## O6 Pb2 Ti1 Zr1 (Amm2)
MACE-MPA-0 (machine-learned potential) results
mean atomic volume: 14.9 A^3/atom

## Sc3InN4 (Cmmm), +2% uniaxial strain along [001]
SevenNet-0 (machine-learned potential) results
mean atomic volume: 11.9 A^3/atom

## RuCuAl4 (Cmmm)
SevenNet-l3i5 (machine-learned potential) results
mean atomic volume: 14.2 A^3/atom

## Br3 Cs1 Cu2 (Cmcm), 3 GPa
PET-OMAD-S (machine-learned potential) results
mean atomic volume: 24.5 A^3/atom
experimental value: Br3 Cs1 Cu2 (Cmcm) at ambient pressure: volume = 29.52 Å³/atom (diffraction)

## Ge1 Hf1 O4 (I41/a), 20 GPa
LAK results
mean atomic volume: 9.8 A^3/atom
experimental value: Ge1 Hf1 O4 (I41/a) at ambient pressure: volume = 10.34 Å³/atom (diffraction)

## Ba3 O9 Ti2 Zr1 (Pmm2), uniaxial [010] strain of -2.4%
PET-OMat-S (machine-learned potential) results
mean atomic volume: 14.0 A^3/atom

## Cd1 Hg1 Se1 Te1 (R3m)
AM05 results
mean atomic volume: 31.8 A^3/atom

## ordered PbSe0.5Te0.5 (C2/m), R-3m ordering
GFN1-xTB (tight binding) results
mean atomic volume: 27.9 A^3/atom